Simulation summary

With DFT (r2SCAN), we obtain for In₂GeO in I4̄2d a calculated band-gap energy of 0.00 eV. Calculations on Tl₂Ga₂S₃Te in Pm with DFT-PBEsol yield a bulk elastic modulus of 33 GPa. With DFT (r2SCAN), we obtain for BaV2O5 in C2/m a magnetic moment of 0.25 Bohr magnetons per atom. With OFR2, we obtain for Ta₅Nb₅Mn₂ in Pmm2 (Pmm2 chemical order, 34% hetero-pairs) (remark: doubtful: it includes the strain energy of another functional's geometry) a total-energy difference E − E(ordered Pmmm) of -2.903 meV per atom. With DFT-PBEsol, we obtain for ZrWGe in I4/mmm a volume per atom of 17.4 A^3/atom. With hybrid DFT (HSE06), we obtain for Pb2Zn3S5 in R3m (at 4.5 GPa) a calculated band-gap energy of 1.15 eV. With rev-vdW-DF2, we obtain for Zr4SnS10 in C2/m a volume per atom of 22.7 A^3/atom. Calculations on Fe₂NiSi in P4/mmm with DFT (LDA) yield a volume per atom of 10.4 A^3/atom. Calculations on Ru₅Au in P4/mmm with DFT-PBEsol yield a volume per atom of 14.0 A^3/atom. With SOGGA, we obtain for AuCu₂S₂ in I4/mmm (remark: doubtful: it includes the strain energy of another functional's geometry) a formation energy per atom of -0.05 eV/atom. Calculations on C₁₆H₂₈CuN₂O₂ in C2/c (-1.5% isotropic strain within the (100) plane) with r2SCAN+D3(BJ) yield a volume per atom of 8.5 A^3/atom. In experiments on unstrained C16H28CuN2O2 (C2/c), the volume is 9.14 Å³/atom (173 K, diffraction). Calculations on Mn₂Fe₃Pt₃ in R3̄m (with the lattice vectors of Mn₂Fe₃Co₃) with DFT (r2SCAN) yield a calculated band-gap energy of 0.00 eV.